First-principles data

KGdC2O6 (Pmc21), (110) slab
functional: r2SCAN meta-GGA
specific surface energy: 0.49 J m⁻²

Ti5N6 (Cmmm), (001) slab
functional: r2SCAN meta-GGA
specific surface energy: 0.49 J m⁻²

Ta3NaN4 (P63/mmc)
functional: r2SCAN meta-GGA
ρ_calc: 11.49 g cm⁻³
atomization energy per atom: 6.57 eV per atom
Fermi-level density of states: 0.499 per eV per atom

CdAs2O6 (P-31m)
functional: r2SCAN meta-GGA
ρ_calc: 5.97 g cm⁻³
formation energy with respect to competing phases: -65 meV/atom
atomization energy per atom: 4.06 eV per atom

Be4PoSe3 (Pmm2)
functional: r2SCAN+rVV10
shear elastic modulus: 50 GPa
Young's modulus: 122 GPa

Nb2CaO6 (Pnma)
functional: r2SCAN meta-GGA
heat of formation: -3.13 eV per atom
lab value: Nb2CaO6 (Pbcn): formation enthalpy -2664 kJ/mol, or -3.068 eV/atom (powder, 298.15 K)

PtRu2 (P-3m1)
functional: r2SCAN meta-GGA
ρ_calc: 15.53 g cm⁻³
atomization energy per atom: 6.04 eV per atom
Fermi-level density of states: 1.143 per eV per atom

Si2S3 (R-3)
functional: HSE06 hybrid DFT
calculated lowest direct bandgap: 3.87 eV

Fe10Ca2O17 (P321)
functional: r2SCAN+U
maximum local magnetic moment: 3.94 μ_B
net magnetization: 0.00 T
min(E_non-FM) − EFM: -211 meV per magnetic atom

GaSCl (R3m), (11-20) slab
functional: r2SCAN+rVV10
ionisation energy: 7.12 eV

Al2OsFe2 (I4/mmm)
functional: r2SCAN meta-GGA
heat of formation: -0.32 eV per atom

MoTa2C3 (I4/mmm)
functional: r2SCAN meta-GGA
ρ_calc: 12.55 g cm⁻³
formation energy with respect to competing phases: 95 meV/atom
atomization energy per atom: 7.81 eV per atom
Fermi-level density of states: 0.35 per eV per atom